Simulation summary

Formula	Symmetry	System	Method	Result	expt.
Sr$_2$MnP$_2$O$_8$	C2/m, no. 12	-	PBE+U	a-axis lattice constant 11.77 angstrom; lattice constant b 5.287 angstrom; unit cell dimension c 6.607 angstrom; conventional unit cell angle β 106.0 °	-
SrSnS$_3$	Pnma, no. 62	+4.5% uniaxial strain along [100]	PBEsol	a-axis lattice constant 8.487 angstrom; lattice constant b 3.833 angstrom; unit cell dimension c 13.86 angstrom; ρ 4.455 g/cm3; average nearest-neighbor distance 2.634 angstrom; d$_{min}$(Sn–first shell) 2.458 angstrom	-
Na$_2$TaNbO$_6$	Pmm2, no. 25	at 9 GPa	r²SCAN	a-axis lattice constant 3.883 angstrom; lattice constant b 7.765 angstrom; unit cell dimension c 3.926 angstrom; ρ 5.833 g/cm3; average nearest-neighbor distance 2.042 angstrom; d$_{min}$(O–first shell) 1.849 angstrom	-
PrYCo$_2$Si$_2$	P6$_3$/mmc, no. 194	-	PBE	a-axis lattice constant 3.968 angstrom; unit cell dimension c 16.65 angstrom	-
MnTe	Cmcm, no. 63	-1.2% uniaxial strain along [010]	PBEsol	a-axis lattice constant 3.904 angstrom; lattice constant b 7.302 angstrom; unit cell dimension c 5.800 angstrom; ρ 7.332 g/cm3; average nearest-neighbor distance 2.732 angstrom; d$_{min}$(Te–first shell) 2.732 angstrom	unstrained MnTe (hexagonal, P63/mmc): density = 6 g/cm³ (298 K)
Cu$_2$O	Pn-3m, no. 224	-	PBEsol	a-axis lattice constant 4.232 angstrom; ρ 6.270 g/cm3; average nearest-neighbor distance 1.833 angstrom; d$_{min}$(Cu–first shell) 1.833 angstrom; maximum distance from Cu to its first-shell neighbors 1.833 angstrom	a = 4.26 Å (cubic), density = 6 g/cm³ (cubic, 298 K)
NbVO$_5$	Pnma, no. 62	+1.2% biaxial strain in the (001) plane	PBEsol	a-axis lattice constant 12.04 angstrom; lattice constant b 5.619 angstrom; unit cell dimension c 6.877 angstrom; ρ 3.196 g/cm3; average nearest-neighbor distance 1.765 angstrom; d$_{min}$(V–first shell) 1.693 angstrom	-
rhombohedral BiAlO$_3$	R3c, no. 161	-3% biaxial strain in the (0001) plane	PBEsol	a-axis lattice constant 5.213 angstrom; unit cell dimension c 13.50 angstrom; ρ 8.906 g/cm3; average nearest-neighbor distance 1.951 angstrom; d$_{min}$(Al–first shell) 1.855 angstrom; maximum distance from Al to its first-shell neighbors 1.933 angstrom	unstrained BiAlO3 (R3c): a = 5.375, c = 13.391 Å (powder); unstrained BiAlO3 (perovskite, R3c): density = 8.201 g/cm³ (from unit-cell volume)
WReS$_2$Se$_2$	P-6m2, no. 187	-	rev-vdW-DF2	a-axis lattice constant 3.293 angstrom; unit cell dimension c 12.44 angstrom; ρ 8.416 g/cm3; average nearest-neighbor distance 2.471 angstrom	-
Ge$_2$SSe	Pmc2$_1$, no. 26	-	rev-vdW-DF2	a-axis lattice constant 3.786 angstrom; lattice constant b 4.358 angstrom; unit cell dimension c 10.82 angstrom; ρ 4.766 g/cm3; average nearest-neighbor distance 2.486 angstrom	-
B20-type MnGe	-	-	PBEsol	a-axis lattice constant 4.682 angstrom; ρ 8.256 g/cm3; average nearest-neighbor distance 2.386 angstrom; d$_{min}$(Ge–first shell) 2.386 angstrom; maximum distance from Ge to its first-shell neighbors 2.898 angstrom	a = 4.797 Å (cubic B20 (FeSi type), single crystal X-ray diffraction)
SnO	Pmn2$_1$, no. 31	-	PBE+D3(BJ)	a-axis lattice constant 3.347 angstrom; lattice constant b 5.718 angstrom; ρ 5.977 g/cm3; average nearest-neighbor distance 2.149 angstrom; d$_{min}$(O–first shell) 2.149 angstrom; maximum distance from O to its first-shell neighbors 2.163 angstrom	SnO (cubic or tetragonal): density = 6.446 g/cm³
MgCu$_2$SnTe$_4$	I-4, no. 82	-	PBE	a-axis lattice constant 6.269 angstrom; unit cell dimension c 12.54 angstrom; ρ 5.258 g/cm3; average nearest-neighbor distance 2.659 angstrom	-
CdZn$_3$Te$_4$	P3m1, no. 156	+2.4% biaxial strain in the (0001) plane	PBEsol	a-axis lattice constant 4.453 angstrom; unit cell dimension c 14.19 angstrom; ρ 5.582 g/cm3; average nearest-neighbor distance 2.664 angstrom; d$_{min}$(Zn–first shell) 2.634 angstrom; maximum distance from Zn to its first-shell neighbors 2.695 angstrom	-
defect chalcopyrite CdAl2S4	I-4	at 6 GPa	PBEsol	a-axis lattice constant 5.299 angstrom; unit cell dimension c 9.830 angstrom; ρ 3.544 g/cm3; average nearest-neighbor distance 2.261 angstrom; d$_{min}$(S–first shell) 2.226 angstrom; maximum distance from S to its first-shell neighbors 2.464 angstrom	CdAl2S4 (defect chalcopyrite, I-4) at ambient pressure: a = 5.564, c = 10.32 Å (298 K); CdAl2S4 (tetragonal, I-4) at ambient pressure: density = 3.062 g/cm³ (calculated from X-ray cell)
NiAs-type SnCu	P63/mmc	-	r²SCAN	a-axis lattice constant 4.143 angstrom; unit cell dimension c 5.004 angstrom; ρ 8.135 g/cm3; average nearest-neighbor distance 2.601 angstrom; d$_{min}$(Cu–first shell) 2.502 angstrom; maximum distance from Cu to its first-shell neighbors 2.700 angstrom	a = 4.198, c = 5.096 Å (NiAs type, 298 K)
Co$_3$As$_4$O$_6$F$_6$	I-43m, no. 217	-	PBE+U	a-axis lattice constant 8.135 angstrom	-
SiO$_2$	C222$_1$, no. 20	-	r²SCAN	a-axis lattice constant 4.942 angstrom; lattice constant b 8.844 angstrom; unit cell dimension c 8.206 angstrom; ρ 2.225 g/cm3; average nearest-neighbor distance 1.607 angstrom; d$_{min}$(O–first shell) 1.602 angstrom	a = 5.034, b = 8.755, c = 8.212 Å (diffraction, on the paper's own axes), density = 2.26 g/cm³ (α-tridymite, natural mineral)
Th2S3-type Ti2O3	Pnma	-	PBE	a-axis lattice constant 7.878 angstrom; lattice constant b 2.852 angstrom; unit cell dimension c 8.196 angstrom; ρ 5.184 g/cm3; average nearest-neighbor distance 2.053 angstrom	a = 7.824, b = 2.85, c = 8.121 Å (powder, synchrotron X-ray diffraction, on the paper's own axes); Ti2O3 (corundum type, R-3c): density = 4486 kg/m³
In$_2$B$_3$N$_5$	Fmm2, no. 42	at 0.5 GPa	rev-vdW-DF2	a-axis lattice constant 6.233 angstrom; lattice constant b 14.25 angstrom; unit cell dimension c 5.135 angstrom; ρ 4.838 g/cm3; average nearest-neighbor distance 1.574 angstrom	-
Cu$_2$CrP$_2$O$_8$	P-1, no. 2	-	PBE+U	a-axis lattice constant 5.108 angstrom; lattice constant b 5.699 angstrom; unit cell dimension c 6.225 angstrom	-
Pd$_2$GeSi	C222, no. 21	-	PBEsol	a-axis lattice constant 3.065 angstrom; lattice constant b 8.223 angstrom; unit cell dimension c 4.798 angstrom; ρ 8.611 g/cm3; average nearest-neighbor distance 2.493 angstrom	-
CoNi$_2$Al$_3$	P4/mmm, no. 123	-	PBEsol	a-axis lattice constant 2.857 angstrom; unit cell dimension c 17.12 angstrom; ρ 6.112 g/cm3; average nearest-neighbor distance 2.468 angstrom; d$_{min}$(Al–first shell) 2.454 angstrom; maximum distance from Al to its first-shell neighbors 2.884 angstrom	-
MgHfTiO5	Amm2	-3% biaxial strain in the (100) plane	PBEsol	a-axis lattice constant 10.43 angstrom; lattice constant b 3.740 angstrom; unit cell dimension c 9.696 angstrom; ρ 5.807 g/cm3; average nearest-neighbor distance 1.918 angstrom; d$_{min}$(Ti–first shell) 1.782 angstrom	-
V$_2$TaNbO$_8$	Immm, no. 71	-0.8% uniaxial strain along [001]	PBE	a-axis lattice constant 6.059 angstrom; lattice constant b 6.617 angstrom; unit cell dimension c 6.679 angstrom; ρ 6.247 g/cm3; average nearest-neighbor distance 2.000 angstrom; d$_{min}$(V–first shell) 1.995 angstrom	-
BiNi$_3$F$_{12}$	Im-3m, no. 229	-	PBE+U	a-axis lattice constant 7.992 angstrom	-
Pb$_6$SSe$_5$	C2/m, no. 12	-	PBE	a-axis lattice constant 7.572 angstrom; lattice constant b 13.12 angstrom; unit cell dimension c 7.573 angstrom; ρ 7.821 g/cm3; average nearest-neighbor distance 3.058 angstrom; conventional unit cell angle β 109.5 °	-
SiIn	I-4m2, no. 119	-	PBE	a-axis lattice constant 5.389 angstrom; unit cell dimension c 2.981 angstrom; ρ 5.482 g/cm3; average nearest-neighbor distance 2.796 angstrom; minimum nearest-neighbour distance for In 2.796 angstrom	-
V$_2$Sn$_2$S$_7$Se	P3m1, no. 156	+2% uniaxial strain along [11-20]	PBE+D3(BJ)	a-axis lattice constant 3.500 angstrom; unit cell dimension c 22.38 angstrom; ρ 4.439 g/cm3; average nearest-neighbor distance 2.468 angstrom; d$_{min}$(Sn–first shell) 2.532 angstrom; maximum distance from Sn to its first-shell neighbors 2.552 angstrom	-
Ba$_4$Bi$_3$	I-43d, no. 220	+1.5% biaxial strain in the (111) plane	r²SCAN	a-axis lattice constant 10.73 angstrom; ρ 6.335 g/cm3; average nearest-neighbor distance 3.571 angstrom; d$_{min}$(Ba–first shell) 3.568 angstrom; maximum distance from Ba to its first-shell neighbors 4.125 angstrom; strain perpendicular to the (111) plane -1.422 %	unstrained Ba4Bi3 (I-43d): a = 10.55 Å (single crystal, single-crystal X-ray diffraction)
LaNiLi	P-62m, no. 189	-	PBE	a-axis lattice constant 7.287 angstrom; unit cell dimension c 4.066 angstrom; ρ 5.450 g/cm3; average nearest-neighbor distance 2.806 angstrom; d$_{min}$(La–first shell) 2.995 angstrom; maximum distance from La to its first-shell neighbors 3.326 angstrom	-
Sr$_2$TiNbO$_6$	I4/m, no. 87	+1% biaxial strain in the (001) plane	PBE	a-axis lattice constant 5.703 angstrom; unit cell dimension c 7.976 angstrom; ρ 5.274 g/cm3; average nearest-neighbor distance 2.150 angstrom; d$_{min}$(Nb–first shell) 2.005 angstrom; maximum distance from Nb to its first-shell neighbors 2.027 angstrom	-